Calculated properties

Within vdW-DF-C09, Ti₂VHfO₈ (space group #65) (+1.6% axial strain along [100] at fixed cross-section) is found to have a magnetic moment of 0.08 μB per atom.
CrLiPBr (space group #156) ((0001) biaxial strain, ε = +4.5%) was studied in DFT-PBEsol, where its lattice constant a equals 3.678 Å, its lattice constant c equals 6.287 Å, its density equals 3.829 g/cm³, its mean distance to the nearest neighbour equals 2.554 Å, its shortest distance from Li to its first shell of neighbours equals 2.656 Å and its strain normal to the (0001) plane equals -2.909 %.
Within DFT-PBEsol, Ti₂HfN₃ (space group #164) (uniaxial strain ε = -1.5% along [0001]) is found to have a mean transverse strain of 0.444 %.
FeNbO2Se2 (space group Cmmm) was studied in SCAN (remark: not the ground state), where its magnetic moment equals 0.73 μB per atom.
Pd2Cu2InSnBi2 (space group P3m1) was studied in DFT-PBEsol, where its computed band gap equals 0.00 eV.
Within DFT-PBEsol, matlockite PbFCl is found to have a volume of 19.8 Å³ per atom. In experiments on it, the volume is 20.32 Å³/atom (diffraction).
Within DFT-r2SCAN, VN (space group #186) is found to have a density of states within about 0.2 eV of the Fermi level of 0.473 states/eV per atom and a mean Fermi velocity of 2.308 10⁵ m/s.
Within GW (G0W0 from PBE), orthorhombic TiBaO₃ is found to have a computed smallest direct gap of 3.909 eV. As measured, TiBaO3 (P4mm) has a smallest direct gap of 3.05 eV (298 K, optical absorption).